Simulation summary

When CuPt$_2$Mo$_4$Nb (#115) is calculated with SOGGA11, the DOS near E$_F$ (about ±0.2 eV) is 0.811 states/eV per atom.
When PtCs$_2$S$_2$ (#71) is calculated with PBEsol+SOC, the calculated minimum direct energy gap is 1.560 eV.
We ran GGA-PBEsol on CdAgNaSiTe$_4$ (#82) (in the unit cell of NaAgZnSiTe$_4$) (remark: without LO-TO splitting) and found that its maximum zone-center phonon frequency (no LO-TO splitting) is 365 cm⁻¹.
When ZrTl$_2$Cl$_4$Br$_2$ (#12) is calculated with r²SCAN, the average high-frequency dielectric constant is 3.798 and the directionally averaged long-wavelength refractive index is 1.949.
We ran GGA-PBEsol on Al3N2P (I-4m2) and found that its Voigt–Reuss–Hill shear modulus is 70.70 GPa, its modulus of elasticity (Hill average) is 182.6 GPa, its c$_{11}$ is 270.4 GPa, its c$_{12}$ is 63.17 GPa, its c$_{13}$ is 123.9 GPa and its c$_{33}$ is 163.4 GPa.
When TaNb3As4 (C2) is calculated with PET-OMat-S (machine-learned potential), the volume per atom is 17.8 Å³/atom.
We ran HSE12 on Ni$_5$Fe (#10) and found that its calculated VBM–CBM gap is 0.00 eV.
When β-trisilicon tetranitride (applied [0001]–[1$\bar{1}$00] shear of +3.38%) is calculated with r²SCAN, the lowest zone-center optical phonon frequency (negative if imaginary) is 185.2 cm⁻¹, the average high-frequency dielectric constant is 4.010 and the directionally averaged long-wavelength refractive index is 2.002. Experimentally, unstrained Si3N4 (P63/m) has an electronic permittivity of 4. Experimentally, unstrained Si3N4 (β, P63/m) has a refractive index of 2.05 (at 589 nm, in the basal plane).
We ran HSE on LuCuGe (P63/mmc) and found that its volume per atom is 18.4 Å³/atom.
We ran GGA-PBEsol on europium dicarbide (EuC$_2$) (#139) (+3% biaxial strain parallel to (001)) and found that its lowest zone-center optical phonon frequency (negative if imaginary) is 203.7 cm⁻¹.
When CsRb2KH4 (P4/mmm) is calculated with HSE (remark: without LO-TO splitting), the maximum zone-center phonon frequency (no LO-TO splitting) is 626 cm⁻¹.
We ran SCAN+rVV10 on Ca3Al4Sn2 (P-62m) and found that its volume per atom is 23.5 Å³/atom.
We ran r²SCAN on V2Al (Cmcm) (at 6 GPa) and found that its DOS near E$_F$ (about ±0.2 eV) is 0.796 states/eV per atom.
When CuNi (#141) is calculated with GGA-PBEsol, the ΔH$_f$ is 0.04 eV per atom.
We ran HISS on AgCuAsO4 (I-4) (+3% shear strain between [100] and [001]) and found that its largest on-site spin moment is 0.823 μB, its strain energy is 0.807 meV atom⁻¹ and its shear stress τ is 0.610 GPa.
When ZnIrTiY (#216) is calculated with GGA-PBEsol, the DOS near E$_F$ (about ±0.2 eV) is 0.759 states/eV per atom, the average band velocity magnitude at E$_F$ is 2.911 10⁵ m/s, the isotropically averaged Drude plasma energy is 3.417 eV and the bulk resistivity × MFP, directional mean is 13.46 10⁻¹⁶ Ω m².